Calculated properties

Crystal  Space group  Functional  Volume per atom [Å³ per atom]  observed
Ta₂Ge  I4/mcm  r²SCAN  17  -
C₅H₁₂ClGaO  P2₁/c  r2SCAN+rVV10  10  -
BaCu(PO4)Cl  P212121  r²SCAN  16  -
TlNdBr₄  C2/c  r2SCAN+rVV10  39  -
BiCuW₂O₈  P1̄  r²SCAN  13  BiCuW2O8 (P1): volume = 13.12 Å³/atom (diffraction)
Ni3Sn-type ZrNi₃  -  r²SCAN  13  volume = 13.13 Å³/atom (diffraction)
TiNiB₄  P6/mmm  r²SCAN  8  -
HoGa₆  P4/nbm  r²SCAN  19  -